DFT results

rhombohedral V$_5$TaC$_3$ in R3, in the unit cell of TaNb$_5$C$_3$ by GGA-PBEsol (remark: doubtful) -> resistivity ρ at 300 K 163.1 μΩ·cm
orthorhombic Li$_3$Bi (trilithium bismuthide) in Immm by GGA-PBEsol (remark: doubtful) -> average electron effective mass 0.35 m0
SnCl3 in C2/m, at 2 GPa by rVV10 (remark: doubtful: the cells may differ in a second way, such as a distortion that only some of them made, so their differences needn't come from the stated change) -> volume per atom 27.8 Å³ per atom
tetragonal GaAuNi$_2$ in P4/mmm by HSE12s (remark: without LO-TO splitting) -> highest phonon wavenumber at q = 0 (without LO–TO splitting) 239 cm^-1
tetragonal In$_2$CO in I$\bar{4}$2d by SevenNet-0 (machine-learned potential) -> bulk modulus K 104 GPa
BaTiO3 in Amm2 by rigid-ion Morse (force field) (remark: doubtful) -> volume per atom 12.8 Å³ per atom [experiment: volume = 12.85 Å³/atom (diffraction)]
tetragonal AgLaAlCa in P4mm by GGA-PBEsol -> elastic stiffness constant C$_{44}$ 31.99 GPa, direction-averaged Drude plasma frequency 2.740 eV, basal-plane Drude plasma energy ħω_p 3.092 eV, ħω_p,c 1.845 eV, bulk resistivity × MFP, directional mean 24.56 10⁻¹⁶ Ω m², ρ$_{0λ}$ within the basal plane 19.29 10⁻¹⁶ Ω m²
scheelite strontium tungsten oxide, +0.8% strain applied along the [110] axis by GGA-PBEsol -> energy difference ΔE with respect to the unstrained lattice 0.266 meV atom⁻¹, uniaxial normal stress (compression negative) 0.733 GPa
orthorhombic HfSc$_2$O$_2$ in Immm by GGA-PBEsol -> calculated bandgap energy 0.00 eV
Ru5Al in P-62m, on the lattice of Cu5Al by HSE06 hybrid DFT -> density of states N(E) averaged over approximately E$_F$ ± 0.2 eV 0.838 states/eV per atom
BaCaW2O8 in I-4m2 by r²SCAN+rVV10 -> volume per atom 17.0 Å³ per atom
hexagonal Ti$_2$S in P6$_3$/mmc by r2SCAN meta-GGA -> density of states N(E) averaged over approximately E$_F$ ± 0.2 eV 0.691 states/eV per atom, direction-averaged Drude plasma frequency 1.956 eV, basal-plane Drude plasma energy ħω_p 1.929 eV, ħω_p,c 2.009 eV, bulk resistivity × MFP, directional mean 27.41 10⁻¹⁶ Ω m², ρ$_{0λ}$ within the basal plane 26.28 10⁻¹⁶ Ω m²
Zn in C2/m by GGA-PBEsol -> density of states N(E) averaged over approximately E$_F$ ± 0.2 eV 0.202 states/eV per atom, mean carrier speed at the Fermi energy 13.24 10⁵ m/s, direction-averaged Drude plasma frequency 9.135 eV, bulk resistivity × MFP, directional mean 9.075 10⁻¹⁶ Ω m², energy relative to hcp 17.01 meV atom⁻¹ [experiment: Zn (P63/mmc): plasma energy = 10.01 eV]
Th2N2Se in P-3m1, +1% uniaxial strain along [1-100] by AK13 -> average high-frequency dielectric constant 7.116, directionally averaged long-wavelength refractive index 2.667
CoNi2Ga in P4/mmm by vdW-DF-cx -> magnetic moment per atom 0.48 μB per atom
orthorhombic ordered Sn$_{0.25}$Si$_{0.75}$ in Pmmn, under uniaxial strain of -4.5% in the [010] direction, other dimensions fixed by PET-OMat-S (machine-learned potential) -> energy difference ΔE with respect to the unstrained lattice 22.42 meV atom⁻¹, uniaxial normal stress (compression negative) -6.849 GPa